Compound, Space group, System, Theory, Remark, Result, measured
TiNiSi4, R-3m, "neutral vacancy on the nickel sublattice, 24-atom cell, from the pure elements", MACE-MPA-0 (machine-learned potential), -, energy of formation 1.86 eV, -
NbW2CN2, P3m1, "tantalum at the niobium position, 1 in 4", GGA-PBE, -, "near-Fermi-level density of states (DOS, window half-width ≈ 0.4 eV) 0.293 states/eV per atom", -
ZrPtSi2 (100) surface, Pmn21, 8.1 Å film, GGA-PBE, doubtful: it includes the strain energy of another functional's geometry, E_surf 1.10 J m-2, -
PtAuSn8, C222, -, GGA-PBE, -, "near-Fermi-level density of states (DOS, window half-width ≈ 0.2 eV) 0.414 states/eV per atom", -
BaCu2Se2, I4/mmm, -, PW91, -, calculated largest spacing between adjacent energy levels near the Fermi level 0.275 eV; calculated HOMO-LUMO gap 0.275 eV, "BaCu2Se2 (Pnma): optical gap 1.8 eV (roughly, at room temperature, by optical transmission and diffuse reflectance, on a polycrystal)"
ordered KCl0.5Br0.5 (110) surface, P4/mmm, 9.8 Å film, PET-OMat-S (machine-learned potential), -, E_surf 0.10 J m-2, -
Ti2CrN3, P-3m1, -, GGA-PBE, -, "near-Fermi-level density of states (DOS, window half-width ≈ 0.4 eV) 0.460 states/eV per atom; near-EF spin polarization 5.59 %; largest local magnetic moment (spin contribution) 2.279 μ_B", -
LaAl2Ge2, P-3m1, -, vdW-DF-C09, -, "near-Fermi-level density of states (DOS, window half-width ≈ 0.2 eV) 0.366 states/eV per atom", -
Ga5AlSb6, C222, -, r²SCAN, -, effective mass of electrons 0.04 m_0, -
ordered W0.25Mo0.75Se2, Pmm2, "iron at the molybdenum position (site 2 of 3), 1 in 6", PBE+D3(BJ), -, lattice parameter a 3.287 Å; b-axis lattice constant 12.67 Å; unit-cell parameter c 5.680 Å; average of the 6 shortest interatomic distances from the doping site 2.458 Å; volumetric strain based on volume per atom -0.263 %, -
Ga2AlInAs2BiSb, Pm, -, PET-MAD-S 1.6 (machine-learned potential), -, transverse elastic wave velocity in the polycrystal 2.277 km s⁻¹; Debye temperature (elastic) 248.5 K, -
ScInAl2O6, Cm, -, r²SCAN, doubtful: it includes the strain energy of another functional's geometry, formation energy from the elements -2.93 eV per atom, -
ordered CdS0.2Te0.8, R3m, -, GGA-PBE, -, formation energy from the elements -0.46 eV per atom, -
ZrSiN2F2, -, "film, in (010) orientation,, about 7 Å thick (on the ordered crystal's own axes), with H for the outermost F", LDA, -, calculated energy band gap 2.45 eV, -
CoAgAl, P3m1, "lead at the silver position, 1 in 9", GGA-PBEsol, -, "near-Fermi-level density of states (DOS, window half-width ≈ 0.4 eV) 0.781 states/eV per atom; near-EF spin polarization -35.82 %; net spin magnetisation per cell 8.059 μ_B; largest local magnetic moment (spin contribution) 1.101 μ_B", -
Ti3CN2, P-1, "fluorine at the nitrogen position (site 3 of 3), 1 in 12", LDA, doubtful: it includes the strain energy of another functional's geometry, substitutional energy -0.33 eV, -